Computed values

Compound, Symmetry, Case, Functional, Remark, Result, lab value
MgO₂Pb, P4mm, in the unit cell of MgSnO₂, LDA, -, calculated minimum direct band gap 1.831 eV, -
Cd2SSe, P3m1, "+2.25% biaxial strain in the (11-20) plane, other dimensions held", HSE06@PBE, -, calculated minimum direct band gap 1.396 eV, -
sodium disulfide, Pm3̄m, at a pressure of 6 GPa, r²SCAN, -, calculated electronic band gap 0.0 eV, -
STeZn₂, R3m, -, RPBE, -, incompressibility 49 GPa, -
S₅SeSn₆, Amm2, at a pressure of 0.5 GPa, HSE06, -, calculated electronic band gap 0.3 eV, -
InN₇Sc₆, R3̄m, -, GGA-PBE, doubtful: it includes the strain energy of another functional's geometry, enthalpy of formation -1.8 eV atom⁻¹, -
HfSe₆TaZr, -, freestanding sheet, LDA, -, WF 5.2 eV, -
As₂PbS₄, Pnma, -, PET-OMat-S (machine-learned potential), -, V/N 24 Å³/atom, volume = 23.16 Å³/atom (diffraction)
AgGeLiO₃, Pmm2, -0.5% [001] uniaxial strain, GGA-PBE, -, a 3.085 angstrom; unit-cell parameter b 10.69 angstrom; length of lattice vector c 5.085 angstrom; ρ 4.662 g cm⁻³; avg. NN distance r_NN 1.870 angstrom; shortest Ag–X distance (X in the first shell) 2.236 angstrom, -
Al₂Cu, P3̄m1, +1.5% (112̄0) biaxial strain, GGA-PBEsol, -, electronic density of states near the Fermi level (within about 0.2 eV) 0.245 states/eV per atom; avg. Fermi velocity v_F 10.20 10⁵ m/s; E_strain 3.644 meV/atom; ⟨σ_∥⟩ (tension positive) 2.871 GPa, -
EuPtBi, P-6m2, at 2 GPa, GGA-PBEsol, -, a 4.726 angstrom; length of lattice vector c 3.650 angstrom; ρ 13.08 g cm⁻³; avg. NN distance r_NN 2.913 angstrom; mean distance between the europium site and the 12 closest atoms 3.283 angstrom, -
Ga₂InN₃, Cm, -3% [010] uniaxial strain, HSE06@PBE, -, calculated minimum direct band gap 1.664 eV, -
Ga₂Ge₂O₅, P3̄m1, at a pressure of 1.5 GPa, rev-vdW-DF2, -, directionally averaged hole effective mass (harmonic mean) 1.014 m₀, -
B₄InP₅, Cm, -, GGA-PBEsol, -, ρ 3.818 g cm⁻³; avg. NN distance r_NN 2.021 angstrom; a 11.17 angstrom; unit-cell parameter b 3.315 angstrom; length of lattice vector c 8.353 angstrom; β (conventional cell) 118.3 degrees, -
magnesium orthosilicate, I4/mmm, -, LDA, -, enthalpy of formation -2.7 eV atom⁻¹, "Mg2SiO4 (Pnma): formation enthalpy = -2174 kJ/mol, or -3.2189 eV/atom (298 K)"
Sn2Ge5Si, P3m1, -, GGA-PBEsol, -, V/N 25 Å³/atom, -
Sb₂Te₃Y₄, P4̄3m, -, GGA-PBE, -, enthalpy of formation -0.8 eV atom⁻¹, -
Ge2BiSb3Te8, Pm, "-2.4% biaxial strain in the (001) plane, other dimensions held", rev-vdW-DF2, -, E_strain 12.43 meV/atom; ⟨σ_∥⟩ (tension positive) -2.538 GPa, -
rocksalt copper(I) chloride, -, -, GGA-PBEsol, doubtful, polycrystalline shear modulus in the Voigt-Reuss-Hill approximation 5.89 GPa; VRH Young's modulus 17.20 GPa; Poisson's ratio (Hill) 0.461, "CuCl (F-43m): Young's modulus = 24.8 GPa; CuCl (zincblende, F-43m): shear modulus = 8.78 GPa (Hill average from single-crystal stiffnesses, ultrasonic pulse), Poisson's ratio = 0.396 (Hill average from single-crystal stiffnesses, ultrasonic pulse)"
Au₃S₂TaTe₂, Cmm2, -, HSE06@PBE, -, calculated minimum direct band gap 1.980 eV, -
AsAuO₆Sn₂, Pmm2, -, GGA-PBEsol, -, V/N 13 Å³/atom, -
M'-yttrium tantalate, P2/c, -0.8% (001) biaxial strain, MACE-MPA-0 (machine-learned potential), -, E_strain 1.113 meV/atom; ⟨σ_∥⟩ (tension positive) -1.795 GPa, -
Se₇TeW₄, P3m1, +1% (0001) biaxial strain, PET-OMAD-S+D3(BJ) (machine-learned potential), -, V/N 20 Å³/atom, -
Cs2TaNbO6, P4/mmm, -, AM05, -, enthalpy of formation -2.3 eV atom⁻¹, -
tin monoxide, -, "freestanding sheet, -1% uniaxial strain along the shortest lattice vector", WC, -, ionization energy 5.3 eV, -
PbSeTeZn, P3m1, -, WC, without LO-TO splitting, ω_max(Γ) 205 1/cm, -
KLaHf2O6, P4/mmm, at 3 GPa, GGA-PBEsol, without LO-TO splitting, ω_max(Γ) 805 1/cm, -
BaF₄Sr, P4/nmm, "biaxially strained by +1% in the (001) plane, cell otherwise fixed", LDA, -, E_strain 2.018 meV/atom; ⟨σ_∥⟩ (tension positive) 1.887 GPa, -
CoCu₂Ti, P4mm, -, EAM (force field), doubtful: it relaxed to a cell whose proportions differ from the given one's by over 8%, lowest optical phonon frequency at Γ (imaginary shown as negative) 172.5 1/cm, -
GeSe₂Sn, -, "freestanding sheet, ε_biax = +4.8% in plane", GGA-PBE, doubtful, ionization energy 5.3 eV, -
murdochite-type MnNi₆O₈, -, -1% [110] uniaxial strain, MACE-MPA-0 (machine-learned potential), not the ground state, "E_strain 0.765 meV/atom; σ (uniaxial, tension positive) -2.407 GPa", -
Ge₂Si, I4̄m2, -2% (110) biaxial strain, GFN1-xTB (tight binding), without LO-TO splitting, ω_max(Γ) 340 1/cm, -